Computed values

r2SCAN meta-GGA run on Al1 Zn2 (Cmmm, no. 65) finished: volume = 15.0 Å³ per atom
r2SCAN meta-GGA run on As2 Ba1 (P2₁/m, no. 11) finished: volume = 29.3 Å³ per atom [expt.: As2 Ba1 (Pc): volume 28.99 Å³/atom (diffraction)]
DFT-LDA run on SeOF2 (P1), at 2 GPa finished: volume = 12.8 Å³ per atom [expt.: SeOF2 (Pca21) at ambient pressure: volume 16.44 Å³/atom (diffraction)]
DFT (PBEsol) run on As3 Ga1 In2 (P3m1, no. 156) finished: volume = 26.4 Å³ per atom
SOGGA run on Ga3AlSb4 (Amm2), +1.2% uniaxial strain along [001] finished: volume = 28.5 Å³ per atom
SCAN run on antiperovskite Ba₃SnO finished: volume = 32.6 Å³ per atom [expt.: volume 32.34 Å³/atom (diffraction)]
vdW-DF2 run on Ba1 Cd1 O1 Po1 (P6₃mc, no. 186), +0.75% biaxial strain in the (10-10) plane finished: volume = 32.9 Å³ per atom
r2SCAN+SOC run on Br4 Rb2 Se1 (I4/mmm, no. 139) finished: volume = 38.5 Å³ per atom
HSE06 hybrid DFT run on La2CuSiAl6 (P4mm) finished: volume = 19.9 Å³ per atom
PET-OMAD-S (machine-learned potential) run on BaMgPd2Ag2 (P-3m1) finished: volume = 22.0 Å³ per atom
WC run on Al1 Ti3 W2 (P4/mmm, no. 123) finished: volume = 15.8 Å³ per atom
optB88-vdW run on Pt1 S2 Se2 Ti1 (P3m1, no. 156) finished: volume = 21.1 Å³ per atom
r2SCAN meta-GGA run on Ir1 Na1 Se2 (R3m, no. 160) finished: volume = 20.9 Å³ per atom
SCAN run on Ge1 Pd1 Zr1 (P6̄m2, no. 187) finished: volume = 17.0 Å³ per atom
r2SCAN+SOC run on Nb4VC2N3 (P-6m2) finished: volume = 10.7 Å³ per atom
r2SCAN meta-GGA run on ordered Si₀.₅Sn₀.₂₅Ge₀.₂₅ (Cc, no. 9), +2% uniaxial strain along [001] finished: volume = 24.3 Å³ per atom